We ran DFT (PBEsol) on Mn₂RuC₆As₆ (P3̄1m) and found that its net magnetic moment μ is 0.67 μB/atom.
We ran SCAN+rVV10 on FrRuF6 (R-3) (remark: doubtful) and found that its net magnetic moment μ is 0.38 μB/atom.
When TaCrSiC₃ (P3m1) (on the lattice of TaMoSiC3) is calculated with TM, the net magnetic moment μ is 0.33 μB/atom.
We ran DFT (r2SCAN) on intermetallic TiIrCoAl (F4̄3m) (at 4 GPa) and found that its net magnetic moment μ is 0.25 μB/atom.
We ran rev-vdW-DF2 on intermetallic Sc₂TiZn₃ (Cmmm) and found that its net magnetic moment μ is 0.14 μB/atom.
When ZrV₂S₅Se (Cm) is calculated with DFT (r2SCAN), the net magnetic moment μ is 0.24 μB/atom.
When L12 FePd₃ (Pm3̄m) (at 10 GPa) is calculated with DFT (PBEsol), the net magnetic moment μ is 1.08 μB/atom. As measured, FePd3 (Pm-3m) at ambient pressure has a saturation moment per atom of 1.09 μB (experimental moment per formula unit).
When LuCr2Si2 (I4/mmm) is calculated with DFT (PBEsol), the net magnetic moment μ is 0.00 μB/atom.
When intermetallic PdNi₂Al (P4/mmm) (-1.5% uniaxial strain along [001]) is calculated with DFT-LDA, the net magnetic moment μ is 0.11 μB/atom.
We ran DFT (PBEsol) on intermetallic Fe₃Ni₂ (C2/m) and found that its net magnetic moment μ is 1.74 μB/atom. Measurements on Fe0.6Ni0.4 (alloy, Fm-3m) find a saturation moment per atom of 1.8 μB (experimental value quoted from Swartzendruber et al.).
When ZrMn2O6 (P-31m) (at 2.5 GPa) is calculated with DFT (r2SCAN) (remark: not the ground state), the net magnetic moment μ is 0.67 μB/atom.
We ran rev-vdW-DF2 on BaCoSO (P2₁/m) and found that its net magnetic moment μ is 0.00 μB/atom.
We ran DFT (r2SCAN) on Mn2HgSeTe2 (Cm) (remark: not the ground state) and found that its net magnetic moment μ is 1.67 μB/atom.
We ran DFT-LDA on the barium titanium manganese selenide Ba₂TiMnSe₆ (P3̄m1) (remark: not the ground state) and found that its net magnetic moment μ is 0.28 μB/atom.
We ran B3LYP on the molybdenum vanadium telluride MoVTe₄ (P6̄m2) (-1.5% uniaxial strain along [1-100]) and found that its net magnetic moment μ is 0.17 μB/atom.
When the vanadium indium fluoride VInF₃ (Pm3̄m) (-3% biaxial strain in the (111) plane, other dimensions held) is calculated with PBE0, the net magnetic moment μ is 0.00 μB/atom.
When Sc₃VO₄Br₄ (Fmm2) is calculated with r2SCAN+D3(BJ)-ATM, the net magnetic moment μ is 0.17 μB/atom.
When the europium iron hydride Eu₂FeH₆ (Fm3̄m) (+1% biaxial strain in the (001) plane) is calculated with DFT (PBEsol), the net magnetic moment μ is 1.56 μB/atom.
We ran r2SCAN+D3(BJ) on the copper molybdenum bromide Cu₂MoBr₆ (R3̄) and found that its net magnetic moment μ is 0.22 μB/atom.
When Mg₂Mn₂SeTe₃ (P4̄m2) (on the lattice of Mg2Zn2SeTe3) is calculated with DFT (r2SCAN), the net magnetic moment μ is 1.25 μB/atom.
We ran hybrid DFT (HSE06) on the copper chromium oxide CuCrO₂ (Cmcm) (-3% uniaxial strain along [100]) and found that its net magnetic moment μ is 0.00 μB/atom.
We ran DFT (PBEsol) on intermetallic PtNi₅ (P6̄m2) and found that its net magnetic moment μ is 0.61 μB/atom.
We ran DFT (PBEsol) on B2 MnPd (+1.2% biaxial strain in the (001) plane) (remark: not the ground state) and found that its net magnetic moment μ is 2.20 μB/atom.
When BaFe2Se4 (I4/m) is calculated with DFT (PBEsol) (remark: not the ground state), the net magnetic moment μ is 0.19 μB/atom.